| Compound | Symmetry | System | Theory | Remark | Result | expt. |
|---|---|---|---|---|---|---|
| MgZnS$_{2}$ | P$\bar{4}$m2 | (001) facet | r2SCAN | - | surface energy γ 0.73 J/m^2 | - |
| W3BS8 | Pmc21 | - | r²SCAN+rVV10 | - | elastic shear modulus 20 GPa; E-modulus 49 GPa | - |
| Nd3GeS2 | Immm | - | r2SCAN | - | ratio of the two largest principal plasma energies (smaller/larger) 0.91; flat-surface solar absorptance 61 %; light transmittance τ$_{v}$ of a layer of thickness 10 nm under daylight illumination 48 %; localised surface plasmon Q factor (−ε$_{1}$/ε$_{2}$) for 633 nm light 0.00; reflectance at 633 nm 33 %; reflectance contrast between polarisations at 633 nm 4 points | - |
| Be3SiAs2Se2 | Pmc21 | - | r2SCAN | - | bulk modulus B$_{0}$ 81 GPa | - |
| TlGaO$_{2}$ | P2$_{1}$2$_{1}$2$_{1}$ | - | r²SCAN+rVV10 | - | cell volume per atom 15.6 A^3/atom | - |
| Po$_{2}$Te$_{3}$ | R$\bar{3}$m | start: r²SCAN | G0W0 from r²SCAN | - | excited-electron lifetime at 2 eV from one-shot GW 5.2 fs; λ$_{IMFP}$ of electrons at an energy of 2 eV (G0W0) 5.5 nm; hot-hole lifetime at 2 eV (G0W0) 6.1 fs; hot-hole inelastic mean free path λ$_{h}$ at 2 eV from one-shot GW 8.5 nm; λ$_{IMFP}$ of electrons at an energy of 5 eV (G0W0) 5.9 nm | - |
| Cu$_{6}$Ge$_{19}$O$_{32}$ | P2/m | - | r2SCAN | - | magnetization M 0.00 μB per atom | - |
| AgMn$_{4}$O$_{8}$ | Cm | temperature: 300 | Boltzmann equation in the hybrid HSE06 | without scattering by spins, k-mesh untested | mean phonon thermal conductivity at 300 K from Boltzmann transport with the HSE06 hybrid functional 13.99 W/mK; HSE06 lattice thermal conductivity along the least conductive direction at 300 K 4.27 W/mK; maximum-to-minimum directional phonon thermal conductivity ratio at 300 K from HSE06 7.3 | - |
| RbPrCdS$_{3}$ | P6$_{3}$mc | - | r2SCAN | - | density ρ 4.22 g/cm3; formation energy with respect to competing phases 25 meV per atom | - |
| YNbB$_{4}$ | Pmmm | (021) facet | r2SCAN | - | work function Φ 4.22 eV | - |
| CaZn$_{2}$Si$_{2}$ | I4/mmm | - | r2SCAN | - | computed VBM–CBM gap 0.00 eV | - |
| Ag2AuGe2Si3P6 | I-42m | - | r2SCAN | - | bulk modulus B$_{0}$ 84 GPa | - |
| Hf$_{2}$WTe$_{2}$ | I4/mmm | (001) facet | r²SCAN+rVV10 | - | surface energy γ 0.25 J/m^2 | - |
| Na$_{2}$Cd$_{3}$SnO$_{6}$ | Fddd | temperature: 300 | r2SCAN | - | lattice contribution to the c-axis thermal conductivity at 300 K from Boltzmann transport theory at the r2SCAN level 2.20 W/mK | - |
| gallium monoxide | P4$_{2}$/m | temperature: 300 | Boltzmann equation in PET-MAD, on a structure that the potential relaxed and DFT didn't | - | relative coherence contribution to the lattice thermal conductivity at 300 K (BTE, machine-learned potential) 0.51 %; four-phonon scattering fraction for heat-carrying phonons at 300 K (BTE, MLIP) 8.7 %; κ-weighted median phonon MFP (MLIP, BTE, 300 K) 71.1 nm; a-axis lattice thermal conductivity at 300 K (BTE, machine-learned potential) 13.00 W/mK; MLIP-BTE κ$_{l}$ ∥ b at 300 K 13.00 W/mK; κ$_{L}$,c(300 K) from MLIP + phonon BTE 36.98 W/mK | - |
| Ruddlesden-Popper strontium orthotitanate | - | - | HSE06 | - | high-frequency dielectric constant ε$_{∞}$ 4.21; lowest optical phonon frequency ω$_{opt}$(Γ) 115 cm-1; max. Gamma-point phonon frequency (incl. LO/TO splitting) 729 cm-1; birefringence Δn at zero frequency 4.95; frequency of the softest polar mode 127 cm-1 | electronic permittivity = 4.5 (powder, infrared reflectivity fit) |
| rubidium disilicate | C2/c | - | HSE06 | - | computed E$_{g}$ (direct) 6.42 eV; computed electronic band gap E$_{g}$ with SOC included 6.42 eV | - |
| KGeAs | P6$_{3}$mc | - | r²SCAN+rVV10 | - | formation energy from the elements -0.40 eV per atom | - |
| Hf$_{4}$C$_{3}$N | R$\bar{3}$m | - | r2SCAN | - | cell volume per atom 12.3 A^3/atom | - |
| Zn$_{3}$CoS$_{4}$ | I$\bar{4}$2m | - | HSE06 | - | computed VBM–CBM gap 3.16 eV | - |
| (NO)(CO$_{2}$)(BF$_{4}$) | Cm | - | r²SCAN+rVV10 | - | density ρ 2.15 g/cm3; formation energy with respect to competing phases 28 meV per atom; cohesive energy 4.89 eV per atom | - |
| LiZr$_{2}$Ir$_{2}$CuSn$_{2}$ | R3m | - | r²SCAN+rVV10 | - | density ρ 10.85 g/cm3; cohesive energy 5.68 eV per atom | - |
| Zr$_{4}$N$_{3}$ | P4/mmm | (100) facet | PBEsol | - | surface energy γ 1.63 J/m^2 | - |
| Mg4NiO5 | R-3m | temperature: 300 | r²SCAN+U | without scattering by spins | largest principal value of the r2SCAN+U BTE lattice thermal conductivity tensor at 300 K 28.33 W/mK; r2SCAN+U BTE mean phonon thermal conductivity at 300 K neglecting phonon-isotope scattering 26.07 W/mK; BTE-calculated LTC along the a axis at 300 K using r2SCAN+U 28.33 W/mK; lattice thermal conductivity along the b axis at 300 K (BTE, r2SCAN+U) 28.33 W/mK; κ$_{L}$ along c at 300 K (r2SCAN+U, phonon BTE) 15.58 W/mK | - |